cubic vanadium (V) [Im$\bar{3}$m, no. 229], +0.75% uniaxial strain along [111] by HISS → calculated band gap 0.0 eV [measured: unstrained V (Im-3m): band gap = 0 eV (a metal, no gap)]
beta-cristobalite silica [I$\bar{4}$2d, no. 122] by GLLB-SC → m$_e$* 0.60 m₀ [measured: SiO2 (amorphous): electron mass = 0.5 m_e (film, tunnelling effective mass, thermally grown thin oxide, Fowler-Nordheim tunnelling)]
tetragonal Al$_5$Co$_2$Ni$_2$Rh [P4mm, no. 99] by SevenNet-l3i5 (machine-learned potential) → bulk modulus B 175 GPa
trigonal Al$_3$As$_5$In$_3$Sb [P3m1, no. 156] by LAK (remark: doubtful: it includes the strain energy of another functional's geometry) → formation energy -0.4 eV atom⁻¹